cubic TiS2 in Fd-3m, -0.75% biaxial strain in the (001) plane; PBEsol; strain energy E$_{s}$: 0.813 meV per atom; average in-plane stress (tensile positive): -0.679 GPa
Ru6MoSi6 in P6/mmm; r2SCAN+rVV10; computed band-gap energy: 0.0 eV
yttrium manganese iron oxide (Y$_{2}$MnFeO$_{6}$) in Fm-3m, No. 225; PBE; ρ: 5.762 g/cm^3; avg. NN distance r$_{NN}$: 2.046 Å; cell length a: 7.625 Å; average distance from the Y site to its 12 nearest neighbors: 2.696 Å
Ti2CS2 in I4/mmm, on the lattice of Hf2CS2; r2SCAN+D3(BJ) (remark: doubtful); DOS near E$_{F}$ (about ±0.2 eV): 0.244 states/eV per atom
ruthenium boride (RuB$_{2}$) in Pmmn, No. 59, (001) in-plane biaxial strain of +0.8%; PBEsol; computed band-gap energy: 0.0 eV [observed: unstrained RuB2 (Pmmn): band gap = 0 eV (a metal, no gap)]
Ti$_{2}$CuAl intermetallic in Cmmm, No. 65, under uniaxial strain of +1.2% in the [100] direction; r2SCAN; DOS near E$_{F}$ (about ±0.2 eV): 0.951 states/eV per atom; average electron speed at the Fermi level: 3.101 10⁵ m/s; strain energy E$_{s}$: 0.733 meV per atom; applied uniaxial stress (σ > 0 for tension): 1.388 GPa
SnGeBi4Te8, sheet, +3% uniaxial strain in its plane, at right angles to a shortest lattice vector; HSE06@PBE; computed minimum direct energy gap: 1.172 eV
GaAlPAs in Pmm2, No. 25; PBEsol; static dielectric constant κ: 13
PbZnSSe in P3m1, No. 156; WC; cell volume per atom: 28 Å³/atom
magnesium titanium oxide (MgTiO$_{3}$) in P4mm, No. 99; LDA (remark: doubtful: the cell is unstable against strain in DFT); C11: 205.2 GPa; C12: 42.97 GPa; C13: 67.28 GPa; C33: 75.75 GPa; C44: -202.5 GPa
K2NiF4-type K$_{2}$MnF$_{4}$, under uniaxial strain of -1.5% in the [110] direction; r2SCAN; computed band-gap energy: 2.9 eV
LiAu$_{2}$ intermetallic in P-3m1, No. 164, (0001) in-plane biaxial strain of +3.6%; PBEsol; lowest optical-branch frequency at the BZ center (negative for an imaginary mode): 41.24 cm⁻¹
Sn$_{2}$Si$_{3}$CGe$_{4}$ in Imm2, No. 44, (001) in-plane biaxial strain of +2%; vdW-DF; DOS near E$_{F}$ (about ±0.2 eV): 0.117 states/eV per atom; strain energy E$_{s}$: 6.441 meV per atom; average in-plane stress (tensile positive): 2.092 GPa
GeSiO4 in F-43m; PBE; conduction-band effective mass: 0.48 m0
lead zirconium tin oxide (Pb$_{2}$ZrSnO$_{6}$) in Amm2, No. 38, lattice fixed to that of Pb$_{2}$TiSnO$_{6}$; PBEsol; avg. NN distance r$_{NN}$: 2.091 Å; average distance from the Zr site to its 6 nearest neighbors: 2.042 Å
ordered Sn$_{0.5}$Si$_{0.5}$O$_{2}$ in F-43m, No. 216; PBEsol; lowest optical-branch frequency at the BZ center (negative for an imaginary mode): -122.2 cm⁻¹; orientationally averaged electronic relative permittivity ε$_{r}$,∞: 2.234; n$_{∞}$ (orientational average): 1.495; double refraction (n$_{e}$ − n$_{o}$): 0.000
Cr3S4, sheet, on the lattice of Cr3Se4; LDA; magnetic moment: 1.4 μB per atom
CsCl-type MgSc, under uniaxial strain of +1% in the [110] direction; r2SCAN (remark: without LO-TO splitting); highest phonon wavenumber at q = 0 (without LO–TO splitting): 271 cm⁻¹
TaMnB2 in Amm2; vdW-DF-C09; DOS near E$_{F}$ (about ±0.2 eV): 0.554 states/eV per atom; average electron speed at the Fermi level: 3.076 10⁵ m/s; spin polarisation of the electronic states near the Fermi level: 34.91 %; largest local spin magnetic moment μ$_{spin}$: 1.591 μ_B
ordered Mg$_{0.5}$Zn$_{0.5}$O in Cm, No. 8, Cm configuration, 56% heteroatomic pairs; rigid-ion Morse (force field); cell volume per atom: 12 Å³/atom
yttrium scandium gallium nitride (Y$_{2}$ScGaN$_{4}$) in R-3m, No. 166; MACE-MPA-0 (machine-learned potential); C44: 82.52 GPa
vanadium molybdenum oxide (V$_{2}$Mo$_{2}$O$_{11}$) in R-3m, No. 166, under uniaxial strain of -1% in the [0001] direction; LDA; computed minimum direct energy gap: 0.626 eV
OsGe in P213; PBEsol; lowest optical-branch frequency at the BZ center (negative for an imaginary mode): 95.61 cm⁻¹
Sb$_{2}$Ni$_{4}$O$_{9}$ in P2$_{1}$, No. 4; PBE+U; largest local spin magnetic moment μ$_{spin}$: 1.990 μ_B
NaAlNBr in R3m, No. 160, at 3 gigapascals; HSE06; computed band-gap energy: 0.3 eV
low cristobalite (SiO$_{2}$); LDA; cell volume per atom: 14 Å³/atom [observed: volume = 14.40 Å³/atom (338 K, diffraction)]
Nd2ZnO4 in I4/mmm; SevenNet-0 (machine-learned potential); C44: 28.46 GPa; Hill-averaged Poisson ratio: 0.328; isotropic aggregate V$_{P}$: 5.299 km s⁻¹; transverse acoustic velocity v$_{T}$ in polycrystalline form: 2.682 km s⁻¹; Debye temperature (elastic): 369.6 K
β-LiPb; PBE; C44: 14.51 GPa; Hill-averaged Poisson ratio: 0.323; isotropic aggregate V$_{P}$: 2.510 km s⁻¹; transverse acoustic velocity v$_{T}$ in polycrystalline form: 1.284 km s⁻¹; Debye temperature (elastic): 150.8 K
cubic BaZrO$_{3}$; PBE (remark: doubtful); lowest optical-branch frequency at the BZ center (negative for an imaginary mode): 97.22 cm⁻¹
ordered Hg$_{0.2}$Zn$_{0.8}$S in R3m, No. 160; PBEsol; cell length a: 3.848 Å; lattice parameter c: 47.66 Å; ρ: 5.073 g/cm^3; avg. NN distance r$_{NN}$: 2.336 Å; shortest S–neighbor distance in the first coordination shell: 2.304 Å; distance from S to its farthest first-shell neighbor: 2.502 Å
iridium platinum nickel germanide (Ir$_{2}$PtNiGe$_{4}$) in Pm, No. 6; PBEsol; DOS near E$_{F}$ (about ±0.2 eV): 0.218 states/eV per atom
AlP$_{2}$N$_{3}$ in C2/m, No. 12, (001) in-plane biaxial strain of -0.5%; rev-vdW-DF2; computed band-gap energy: 0.0 eV